DFT results

When VLiP2O7 (space group P2_1) is calculated with r²SCAN+U and HSE06 (remark: signs depend on the cell's orientation), the e14 component of the piezoelectric stress tensor is 0.03 C m⁻², the e16 component of the piezoelectric stress tensor is 0.08 C m⁻², the e21 component of the piezoelectric stress tensor is 0.24 C m⁻², the e22 component of the piezoelectric stress tensor is 0.20 C m⁻², the e23 component of the piezoelectric stress tensor is 0.31 C m⁻² and the e25 component of the piezoelectric stress tensor is 0.02 C m⁻². When Pb2Te3 (space group C2/c) is calculated with HSE06 + spin-orbit coupling, the n_i(300 K) is 4.4e+15 cm^-3, the n_i(600 K) is 1e+18 cm^-3 and the n_i(900 K) is 9e+18 cm^-3. We ran PBEsol + spin-orbit coupling on Ir2CaGe2 (space group I4/mmm) and found that its dimensionless electron–phonon coupling (EPC) strength λ is 0.24, its Σλ_ν/λ for the three lowest phonon branches (ν = 1–3) is 38 %, its superconducting transition temperature is 0.00 K, its superconducting Tc from anisotropic theory is 0.00 K, its γ (with electron-phonon mass enhancement) is 4.1 mJ/(K² mol of formula units) and its DOS at E_F summed over both spin channels is 0.28 per eV per atom. We ran r2SCAN meta-GGA on monoclinic TaLaO4 and found that its centroid of the La-projected phonon DOS is 132 cm-1, its centroid of the Ta-projected phonon DOS is 176 cm-1 and its centroid of the O-projected phonon DOS is 422 cm-1. When ThAg2Cs2Se4 (space group C2/m) is calculated with r²SCAN+rVV10 (remark: without LO-TO splitting), the highest optical phonon frequency at Γ is 178 cm-1. We ran r2SCAN meta-GGA on pyrochlore-type In2Si2O7 (remark: without LO-TO splitting) and found that its highest optical phonon frequency at Γ is 844 cm-1. Experimentally, In2Si2O7 (C2/m) has a highest zone-centre phonon of 1175 cm⁻¹ (infrared spectroscopy). We ran r2SCAN meta-GGA on wolframite NbInO4 and found that its pressure derivative of the highest mode frequency is 4.8 cm-1/GPa, its Grüneisen parameter of the highest-frequency mode is 1.09, its γ_min for phonon modes with ω ≥ 50 cm-1 is -1.7 and its elastic bulk modulus is 181 GPa. In the lab, it shows a bulk modulus of 179 GPa (powder, synchrotron X-ray diffraction under pressure). When KClO3 (space group Pnma) is calculated with r2SCAN meta-GGA, the highest polar longitudinal optical phonon frequency is 1043 cm-1. We ran r²SCAN+U on VO4Se (space group P2_1/c) (at 300 K) and found that its frequency below which phonons contribute 50% of κ_L in 100 nm grains is 82 cm-1 and its frequency below which phonons contribute 90% of κ_L in 100 nm grains is 449 cm-1. When double perovskite RuLuSr2O6 (at 600 K) is calculated with r2SCAN meta-GGA, the median phonon mean free path for heat conduction is 10 nm, the median v_g of heat-carrying phonons is 2.8 km s⁻¹ and the median τ_ph (heat carriers) is 3.7 ps. When SnSiP2O8 (space group C2/m) is calculated with r2SCAN meta-GGA (remark: has imaginary modes), the optical dielectric constant is 3.33, the refraction index is 1.82, the optical birefringence is 0.037, the below-gap reflectance is 0.085, the electronic polarizability is 14.6 Å³ per formula unit and the highest polar longitudinal optical phonon frequency is 1248 cm-1. We ran r²SCAN+rVV10 and HSE06 on AlInMnSe4 (space group I-4) and found that its highest electromechanical coupling k² in the thickness-shear mode is 1.8 %, its maximum effective transverse piezoelectric coefficient e_31,f is 0.20 C m⁻² and its maximum energy harvesting figure of merit is 0.5 GPa.